Benchmark for Ce3Ni2B2N3 (I4/mmm)

Lattice constant a: calculated: DFT-r2SCAN 3.563 Å | experiment: 3.57 Å (295 K, X-ray powder diffraction); 3.582 Å (diffraction)
Volume: calculated: DFT-PBE 12.99 Å³/atom; DFT-PBEsol 12.51 Å³/atom; DFT-r2SCAN 12.95 Å³/atom; PET-OMat-S (machine-learned potential) 12.92 Å³/atom; r2SCAN+rVV10 12.82 Å³/atom | experiment: 13.01 Å³/atom (diffraction)
Lattice constant c: calculated: DFT-r2SCAN 20.2 Å | experiment: 20.25 Å (295 K, X-ray powder diffraction)